Ba2ZrTiS6 (space group Cm) / DD-r2SCANH with spin-orbit coupling / E_g^dir − E_g (DD-r2SCANH) 0.00 eV
Nb10C7 (space group C2/m, no. 12) / r2SCAN meta-GGA / calculated band-gap energy 0.00 eV
Sc4MgCl (space group P-6m2, no. 187) / r2SCAN+rVV10 / formation energy per atom -0.49 eV/atom
CuSe (space group P-3m1, no. 164), non-spin-polarized / r2SCAN meta-GGA / cell volume per atom 19.7 A^3/atom [measured: CuSe (P63/mmc): volume 19.31 Å³/atom (diffraction)]
Ni4GaSi7 (space group R3m), (0001) surface, slab: large / RPBE / E_ad of H using RPBE -0.14 eV / E_ads of CO (RPBE) 0.00 eV / H adsorption energy minus CO adsorption energy (RPBE) -0.14 eV
cubic Laves phase LuCo2 / r2SCAN meta-GGA / net magnetization 0.73 Bohr magnetons per atom
AgRhS2 (space group R-3m, no. 166) / HSE06 hybrid DFT / net magnetization 0.00 Bohr magnetons per atom
AgCu3O4 (space group P2/m, no. 10) / r2SCAN meta-GGA / max. atomic moment 0.49 μB / saturation magnetisation μ_0M_s 0.00 T / absolute DOS spin polarization at E_F 0.00 % / energy of the lowest non-ferromagnetic order relative to the ferromagnetic state -30 meV per magnetic atom
(111) CaBi4O9 surface (space group P2/c, no. 13) / r2SCAN meta-GGA / surface energy per unit area 0.50 J/m²
(110) IrGe2 surface (space group I41/acd, no. 142) / r2SCAN meta-GGA / surface energy per unit area 1.16 J/m²
YbCo2Si2 (space group I4/mmm, no. 139) / r2SCAN meta-GGA / formation energy per atom -0.68 eV/atom
γ-MoC / r2SCAN meta-GGA / net magnetization 0.00 Bohr magnetons per atom
Na2InGaTe4 (space group I-42m) / r2SCAN+rVV10 / cell volume per atom 29.7 A^3/atom
KTeOF5 (space group P4/nmm, no. 129) / r2SCAN meta-GGA / D_calc 3.25 g/cc / decomposition energy (negative if stable) 57 meV per atom / cohesive energy of the solid 3.49 eV/atom
Nb4S9 (space group R3m, no. 160), scheme: MBD-FI, parts: layers / HSE06+MBD-FI (on r2SCAN+rVV10's structures, with its gain from restacking) / HSE06 exfoliation energy per unit area with many-body dispersion (MBD-FI) 8.8 meV Å⁻²
Pb(CO3)2 (space group R-3) / r2SCAN meta-GGA / net magnetization 0.00 Bohr magnetons per atom
La11ScZn12Si12 (space group R32, no. 155) / r2SCAN meta-GGA / B_0 80 GPa
Li3As4O12 (space group P-1, no. 2) / r2SCAN meta-GGA / cell volume per atom 9.8 A^3/atom
Ni4O3 (space group P4/mmm, no. 123) / r2SCAN meta-GGA / D_calc 7.20 g/cc / decomposition energy (negative if stable) 55 meV per atom / cohesive energy of the solid 4.82 eV/atom / density of states at the Fermi level 0.15 per eV per atom
(11-20) Y3AlThGe3O14 surface (space group R-3m, no. 166) / r2SCAN meta-GGA / ionization potential (IP) 5.80 eV
TiWFe4Al2 (space group P4/mmm, no. 123) / r2SCANh / calculated band-gap energy 0.72 eV
MoO3 (space group I23, no. 197) / r2SCAN+U / B_0 42 GPa
Ba12Lu23AuO48 (space group P1, no. 1) / r2SCAN meta-GGA / D_calc 8.75 g/cc / decomposition energy (negative if stable) 63 meV per atom / cohesive energy of the solid 6.56 eV/atom
KCa2PdSbO6 (space group C2/c) / r2SCAN+rVV10 / shear modulus 38 GPa / Young modulus 98 GPa